BaSiO3 (space group R-3m) by HSE06 → unit-cell parameter a 5.536 Å, cell length c 19.93 Å, density 6.029 g/cm3, average nearest-neighbor distance ⟨dNN⟩ 2.003 Å; vs observed: BaSiO3 (monoclinic): density = 4.4 g/cm³
WNiO4 (space group P2/c), [010] axis strained uniaxially by +4.5% by HSE06 → unit-cell parameter a 4.543 Å, cell length b 5.929 Å, cell length c 4.866 Å, density 7.768 g/cm3, average nearest-neighbor distance ⟨dNN⟩ 1.869 Å, shortest O nearest-neighbour distance 1.798 Å; vs observed: WNiO4 (P2/c): a = 4.599, b = 5.661, c = 4.907 Å (powder, on the paper's own axes)
Sn4ZnAlIn4Mg2 (space group I222), (010)-plane biaxial strain: -1% by r²SCAN → unit-cell parameter a 6.420 Å, cell length b 6.529 Å, cell length c 14.01 Å, density 6.082 g/cm3, average nearest-neighbor distance ⟨dNN⟩ 2.909 Å, shortest In nearest-neighbour distance 2.958 Å
AlZn2Ca4 (space group R-3m) by r²SCAN → unit-cell parameter a 5.164 Å, cell length c 25.36 Å, density 2.705 g/cm3, average nearest-neighbor distance ⟨dNN⟩ 3.143 Å
Ni3CoPtFe5 (space group P4mm), (001)-plane biaxial strain: +1.6% by PBEsol → unit-cell parameter a 2.598 Å, cell length c 17.04 Å, density 10.24 g/cm3, average nearest-neighbor distance ⟨dNN⟩ 2.476 Å, shortest Fe nearest-neighbour distance 2.414 Å, first-shell Fe bond distance (max.) 2.657 Å
Ni6PtGe (space group P-6m2), NSP calculation by PBEsol → unit-cell parameter a 5.022 Å, cell length c 4.139 Å, density 11.39 g/cm3, average nearest-neighbor distance ⟨dNN⟩ 2.487 Å
PdFe3Ir3 (space group Cmcm), at 9 GPa by r²SCAN → unit-cell parameter a 3.816 Å, cell length b 24.98 Å, cell length c 3.843 Å, density 15.42 g/cm3, average nearest-neighbor distance ⟨dNN⟩ 2.550 Å, shortest Pd nearest-neighbour distance 2.551 Å
pre-perovskite PbTiO3 (space group I4/m), -2.4% uniaxial strain along [001] by r²SCAN → unit-cell parameter a 12.61 Å, cell length c 3.699 Å, density 6.843 g/cm3, average nearest-neighbor distance ⟨dNN⟩ 1.915 Å, shortest Pb nearest-neighbour distance 2.243 Å, first-shell Pb bond distance (max.) 2.580 Å; vs observed: unstrained PbTiO3 (P4mm): density = 7.9 g/cm³ (single crystal); unstrained PbTiO3 (I4/m): a = 12.385, c = 3.82 Å (293 K, diffraction)
SnInAu (space group P4mm), at 4 GPa by r²SCAN → unit-cell parameter a 3.304 Å, cell length c 12.03 Å, density 10.89 g/cm3, average nearest-neighbor distance ⟨dNN⟩ 3.008 Å, average nearest-neighbor distance at the 12-coordinate Au site 3.092 Å
double perovskite WCdBa2O6, at 12 GPa by PBEsol → unit-cell parameter a 8.131 Å, density 8.241 g/cm3, average nearest-neighbor distance ⟨dNN⟩ 2.120 Å, shortest W nearest-neighbour distance 1.897 Å, first-shell W bond distance (max.) 1.897 Å, relative volume variation -7.131 %
beta-ZrSi (space group Cmcm) by r²SCAN → unit-cell parameter a 3.774 Å, cell length b 9.945 Å, cell length c 3.756 Å, density 5.622 g/cm3, average nearest-neighbor distance ⟨dNN⟩ 2.591 Å, shortest Si nearest-neighbour distance 2.438 Å; vs observed: a = 3.764, b = 9.917, c = 3.748 Å (diffraction, on the paper's own axes); ZrSi (FeB type, Pnma): density = 5.65 g/cm³ (x-ray)
Zn4SSe2Te (space group Pmm2), at 1 GPa by PBEsol → unit-cell parameter a 3.998 Å, cell length b 8.011 Å, cell length c 5.616 Å, density 5.346 g/cm3, average nearest-neighbor distance ⟨dNN⟩ 2.395 Å, shortest Se nearest-neighbour distance 2.431 Å
Mn5VTa4 (space group P4/mmm) by r²SCAN → unit-cell parameter a 3.012 Å, cell length c 15.04 Å, density 12.77 g/cm3, average nearest-neighbor distance ⟨dNN⟩ 2.600 Å
Fe2Pd5 (space group C2/c) by PBEsol → unit-cell parameter a 12.04 Å, cell length b 4.640 Å, cell length c 6.989 Å, density 10.98 g/cm3, average nearest-neighbor distance ⟨dNN⟩ 2.619 Å, conventional unit cell angle β 94.11 °
Ga2BN3 (space group Imm2) by r²SCAN → unit-cell parameter a 2.959 Å, cell length b 8.888 Å, cell length c 4.275 Å, density 5.680 g/cm3, average nearest-neighbor distance ⟨dNN⟩ 1.706 Å, shortest N nearest-neighbour distance 1.553 Å
Pd2CoNiSb8 (space group P-1), +1.5% biaxial strain in the (001) plane by r²SCAN → unit-cell parameter a 6.442 Å, cell length b 6.500 Å, cell length c 6.339 Å, density 8.165 g/cm3, average nearest-neighbor distance ⟨dNN⟩ 2.582 Å, shortest Sb nearest-neighbour distance 2.526 Å
AlAu6La2 (space group P-3m1) by r²SCAN → unit-cell parameter a 6.361 Å, cell length c 5.568 Å, density 12.65 g/cm3, average nearest-neighbor distance ⟨dNN⟩ 2.734 Å, shortest Au nearest-neighbour distance 2.610 Å, first-shell Au bond distance (max.) 3.409 Å
Al3Pt4MgCa2 (space group P-4m2) by r²SCAN (remark: doubtful) → unit-cell parameter a 4.198 Å, cell length c 10.73 Å
AgKC2N2 (space group R-3m), [1-100] axis strained uniaxially by -3% by PBEsol → unit-cell parameter a 4.099 Å, cell length c 28.01 Å, density 2.384 g/cm3, average nearest-neighbor distance ⟨dNN⟩ 1.585 Å, shortest Ag nearest-neighbour distance 2.008 Å, first-shell Ag bond distance (max.) 2.008 Å; vs observed: unstrained AgKC2N2 (P-31c): density = 2.36 g/cm³ (298 K)
ordered Cd0.5Zn0.5Se0.5Te0.5 (space group Pmm2) by PBEsol → unit-cell parameter a 4.250 Å, cell length b 4.300 Å, cell length c 6.087 Å, density 5.738 g/cm3, average nearest-neighbor distance ⟨dNN⟩ 2.559 Å
Ba2Bi2O7 (space group C2/m), -2.4% biaxial strain in the (010) plane by r²SCAN → unit-cell parameter a 7.164 Å, cell length b 11.77 Å, cell length c 5.709 Å, density 5.706 g/cm3, average nearest-neighbor distance ⟨dNN⟩ 2.112 Å, shortest Ba nearest-neighbour distance 2.574 Å
SrLaPt2P2 (space group P-3m1) by r²SCAN → unit-cell parameter a 4.171 Å, cell length c 8.610 Å, density 8.689 g/cm3, average nearest-neighbor distance ⟨dNN⟩ 2.679 Å, shortest Sr nearest-neighbour distance 3.269 Å, first-shell Sr bond distance (max.) 3.286 Å
ZrCu2Tl2Se4 (space group C2/m), (001)-plane biaxial strain: +1% by HSE06 → unit-cell parameter a 14.58 Å, cell length b 3.979 Å, cell length c 7.906 Å, density 7.231 g/cm3, average nearest-neighbor distance ⟨dNN⟩ 2.656 Å, shortest Se nearest-neighbour distance 2.448 Å
CsLaSn2O6 (space group P4/mmm), -1% uniaxial strain along [001] by r²SCAN → unit-cell parameter a 4.134 Å, cell length c 8.140 Å, density 7.226 g/cm3, average nearest-neighbor distance ⟨dNN⟩ 2.211 Å, shortest Sn nearest-neighbour distance 2.032 Å, first-shell Sn bond distance (max.) 2.090 Å
PF3 (space group Ama2) by HSE06+D3 (remark: doubtful: two programs disagree under rev-vdW-DF2) → unit-cell parameter a 8.025 Å, cell length b 8.136 Å, cell length c 4.471 Å
KTlInF7 (space group Amm2) by HSE06 → unit-cell parameter a 4.234 Å, cell length b 6.806 Å, cell length c 11.08 Å, density 5.112 g/cm3, average nearest-neighbor distance ⟨dNN⟩ 2.223 Å
PtGe3Ni2Si3 (space group Amm2), at 12 GPa by r²SCAN → unit-cell parameter a 3.657 Å, cell length b 10.32 Å, cell length c 6.488 Å, density 8.336 g/cm3, average nearest-neighbor distance ⟨dNN⟩ 2.400 Å, shortest Ni nearest-neighbour distance 2.349 Å
SnNiZr half-Heusler by PBEsol → unit-cell parameter a 6.070 Å, density 7.978 g/cm3, average nearest-neighbor distance ⟨dNN⟩ 2.628 Å; vs observed: a = 6.113 Å (MgAgAs type, X-ray powder diffraction), density = 7.81 g/cm³ (MgAgAs type, X-ray density, X-ray powder diffraction)
Cu2ZnGeSe4 (space group Pmn21) by r²SCAN → unit-cell parameter a 7.846 Å, cell length b 6.834 Å, cell length c 6.502 Å, density 5.535 g/cm3, average nearest-neighbor distance ⟨dNN⟩ 2.399 Å, shortest Cu nearest-neighbour distance 2.393 Å; vs observed: Cu2ZnGeSe4 (tetragonal): density = 5.5 g/cm³ (experimental)
ReRb2CsO4 (space group I-4) by HSE06 → unit-cell parameter a 6.534 Å, cell length c 8.504 Å, density 5.069 g/cm3, average nearest-neighbor distance ⟨dNN⟩ 2.227 Å
C4H6I2N2Zn (space group Cmcm), at 8 GPa by r2SCAN+D3(BJ) → unit-cell parameter a 7.739 Å, cell length b 9.644 Å, cell length c 9.793 Å, density 3.647 g/cm3, average nearest-neighbor distance ⟨dNN⟩ 1.341 Å, shortest I nearest-neighbour distance 2.463 Å; vs observed: C4H6I2N2Zn (Cmcm): a = 8.705, b = 11.391, c = 10.512 Å (220 K, diffraction, on the paper's own axes)
Al3Mo2Cu (space group P4/mmm) by r²SCAN → unit-cell parameter a 3.282 Å, cell length c 8.241 Å, density 6.293 g/cm3, average nearest-neighbor distance ⟨dNN⟩ 2.632 Å, shortest Mo nearest-neighbour distance 2.513 Å, first-shell Mo bond distance (max.) 2.864 Å